Simulation summary

We ran DFT-LDA on monoclinic Sn6S2Se3Te (space group P2/m) and found that its calculated band gap is 0.00 eV.
We ran HSE06 hybrid DFT on tetragonal TaIr2Cu (space group I4/mmm) (-0.8% biaxial strain in the (001) plane) and found that its volume is 14.3 Å³/atom.
When rhombohedral Sc2Cu2C (space group R-3m) is calculated with r2SCAN meta-GGA, the density of states within about 0.2 eV of the Fermi level is 0.358 states/eV per atom, the Drude plasma energy (mean over directions) is 3.849 eV, the Drude plasma energy (in the basal plane) is 4.116 eV, the Drude plasma energy (along c) is 3.249 eV, the resistivity times mean free path, ρλ (mean over directions) is 17.55 10⁻¹⁶ Ω m² and the resistivity times mean free path, ρλ (in the basal plane) is 16.65 10⁻¹⁶ Ω m².
We ran DFT (PBEsol) on TlSe-type InGaTe2 (space group I4/mcm) (-2% biaxial strain in the (110) plane) (remark: doubtful) and found that its lowest optical phonon at the zone centre (negative if imaginary) is -40.42 cm⁻¹.
We ran HSE06 hybrid DFT on hexagonal PtNi5 (space group P-6m2) (on the lattice of CoNi5) and found that its magnetic moment is 0.76 μB/atom.
When trigonal Cd2Ga2S5 (space group P-3m1) is calculated with DFT-LDA (remark: without LO-TO splitting), the highest zone-center phonon is 444 cm-1.
When BaLaAgS2Se (space group Cmcm) is calculated with DFT (PBEsol), the electron effective mass is 1.06 m_e.
When monoclinic ZrTiSe4 (space group P2/m) is calculated with rVV10, the lattice constant a is 6.100 Å, the lattice constant b is 3.707 Å, the lattice constant c is 6.425 Å, the density is 5.199 g/cm³, the mean distance to the nearest neighbour is 2.627 Å and the β of the conventional cell is 90.08 °.
When KNa2YCl6 (space group R3) is calculated with r2SCAN meta-GGA, the bulk modulus is 20 GPa.
We ran HISS on Heusler YAu2In (space group Fm-3m) and found that its volume is 20.9 Å³/atom. Measurements on YAu2In (Fm-3m) find a volume of 20.58 Å³/atom (diffraction).
We ran r2SCAN meta-GGA on tetragonal CaGa2SiN4 (space group I-42m) (at 3 GPa) and found that its change in volume is -2.056 %.
When TiAl3-type Pd3In (space group I4/mmm) (+2.25% uniaxial strain along [110]) is calculated with DFT (PBEsol) (remark: without LO-TO splitting), the highest zone-center phonon is 205 cm-1.
We ran r2SCAN+SOC on orthorhombic Au6LiAg (space group Cmmm) (+1.5% uniaxial strain along [010]) and found that its density of states within about 0.2 eV of the Fermi level is 0.254 states/eV per atom, its energy relative to the unstrained cell is 0.738 meV/atom and its uniaxial stress, positive in tension is 0.950 GPa.
We ran HSE06 hybrid DFT on orthorhombic La2LuNi2 (space group Cmmm) and found that its calculated band gap is 0.00 eV.
When tetragonal MnCuZn6 (space group P4/mmm) is calculated with r2SCAN meta-GGA, the volume is 13.5 Å³/atom.
When NbRu3 (space group I4/mmm) is calculated with optB88-vdW, the density of states within about 0.2 eV of the Fermi level is 1.095 states/eV per atom, the mean Fermi velocity is 4.534 10⁵ m/s and the energy relative to the P63/mmc structure is 49.16 meV/atom.
We ran r2SCAN meta-GGA on RuPSe (space group P21/c) (at 3 GPa) and found that its lowest optical phonon at the zone centre (negative if imaginary) is 138.9 cm⁻¹.
We ran r2SCAN+SOC on FrK3F4 (space group Cmmm) and found that its calculated smallest direct gap is 5.879 eV.
We ran BEEF-vdW on monoclinic Co2NiAl3 (space group C2/m) (-4.5% biaxial strain in the (001) plane) and found that its density of states within about 0.2 eV of the Fermi level is 0.497 states/eV per atom, its energy relative to the unstrained cell is 42.15 meV/atom and its mean in-plane stress, positive in tension is -12.58 GPa.
We ran r2SCAN meta-GGA on Ca2Sn3 (space group Immm) and found that its density of states within about 0.2 eV of the Fermi level is 0.496 states/eV per atom, its Drude plasma energy (mean over directions) is 5.749 eV and its resistivity times mean free path, ρλ (mean over directions) is 14.57 10⁻¹⁶ Ω m².
We ran HSE06 hybrid DFT on InB3P2Sb2 (space group P-4m2) (remark: without LO-TO splitting) and found that its highest zone-center phonon is 659 cm-1.
We ran DFT (PBEsol) on tetragonal LiKMoO4 (space group I-4) and found that its calculated smallest direct gap is 4.661 eV.
We ran PBE0-1/3 on trigonal Zn2STe (space group P3m1) and found that its lowest optical phonon at the zone centre (negative if imaginary) is 37.73 cm⁻¹.
When cubic lithium nitride (Li3N) (space group Pm-3m) (+2% uniaxial strain along [001]) is calculated with WC, the energy relative to the unstrained cell is 1.911 meV/atom and the uniaxial stress, positive in tension is 2.041 GPa.